DFT results

Within vdW-DF3-opt2, Ga2 Hg1 Te2 [R-3m, #166] (remark: with spin-orbit coupling) is found to have an energy above competing phases of 57 meV/atom.
Within r²SCAN, a (211)-oriented Cd1 Ge2 Ho2 surface [P4/mbm, #127] is found to have a surface energy of 1.15 J/m2.
Within r²SCAN+rVV10, BaThCl6 [P-6] is found to have a volume of 28.3 Å³/atom.
K3 O8 Ta1 [I-42m, #121] was studied in PBEsol, where its net moment equals 0.00 μB/atom.
Within r²SCAN+rVV10, TiV2Mo [Immm] is found to have a shear modulus of 66 GPa and a Young's modulus of 174 GPa.
Ga1 Ho1 O3 [Pnma, #62] was studied in DD-r²SCANH (remark: 4f levels left out), where its excess of the least direct gap over the band gap by DD-r2SCANH equals 0.00 eV.
Within LDA, C2 Ti1 V1 [R-3m, #166] is found to have a calculated band gap of 0.00 eV.
a (301)-oriented Pb1 Pd8 surface [I4/mmm, #139] was studied in r²SCAN (remark: on (301), next to Pd), where its barrier to splitting adsorbed H2S in r2SCAN equals 0.10 eV, its energy of H2S's fragments side by side in r2SCAN equals -1.82 eV and its transition-state energy for splitting H2S in r2SCAN equals -0.681 eV.
Within BEEF-vdW, on RPBE's structures, a (10-11)-oriented hexagonal MoP surface is found to have an adsorption energy of O by BEEF-vdW of -0.88 eV, an adsorption energy of N by BEEF-vdW of -0.35 eV and an adsorption energy of N less that of O by BEEF-vdW of 0.53 eV.
Au1 In2 Ni1 [P-3m1, #164] was studied in r²SCAN, where its bulk modulus equals 98 GPa.
Ge1 Li2 Sr1 Te4 [I-42m, #121] was studied in HSE06+D3, where its net moment equals 0.00 μB/atom.
In7 P8 Pd1 S8 Zn8 [R3m, #160] was studied in B3LYP, where its volume equals 23.6 Å³/atom.
Bi1 Cu1 O1 Te1 [P4/nmm, #129] was studied in r²SCANh, where its calculated band gap equals 0.55 eV. When it is measured, the band gap is 0.4 eV (optical measurement).
Cu2 Ge1 S2 Te2 Zn1 [C2, #5] was studied in r²SCAN, where its electronic permittivity by r2SCAN equals 11.56.
Within G0W0 with the Bethe-Salpeter equation (from r²SCAN), SnGe4O9 [C2] (remark: estimated for the indirect exciton, with the direct one at 5.02 eV) is found to have a calculated optical gap by G0W0 and the Bethe-Salpeter equation of 4.91 eV.
Within r²SCAN+rVV10, a neutral Se monovacancy in ordered Cd0.2Zn0.8Se [I-4m2, #119] is found to have a change of the net moment by a vacancy of 0.00 μB.
Within r²SCAN+rVV10, Bi3TeS6 [P21/m] is found to have a volume of 27.1 Å³/atom.
Bi1 Ge1 Te3 [R-3, #148] was studied in HSE06 with spin-orbit coupling, where its calculated band gap equals 0.16 eV.
A dilute Sn impurity in C3 Ti1 Zr2 [P-3m1, #164] was studied in PBEsol, where its heat of solution of Sn equals 3.63 eV, its heat of solution of Sn at saturation equals 3.77 eV and its change of volume by one atom of Sn equals 18.6 Å³.
Nb3SbTe3 [P21/m] was studied in r²SCAN+rVV10, where its calculated band gap equals 0.00 eV.
Within r²SCAN, a (01-12)-oriented As2 Ca3 surface [R-3c, #167] is found to have a surface energy of 0.58 J/m2.
a (20-21)-oriented Mo3 Si1 Ta2 surface [P6_3/mmc, #194] was studied in r²SCAN+rVV10, where its surface energy equals 3.14 J/m2.
Within r²SCAN+rVV10, PbPd3P16F48 [I-4m2] (remark: the magnetic order is undecided) is found to have a net moment of 0.03 μB/atom.
Within the study of a defect in HSE06 (with r²SCAN's lattice and size correction), Br on O's site in monoclinic HfO2 [P21/c] is found to have a defect's donor level by HSE06, below the conduction-band bottom of 0.54 eV, a defect's acceptor level by HSE06, above the valence-band top of 5.62 eV and a defect's deepest level by HSE06, from the nearer band edge of 0.54 eV.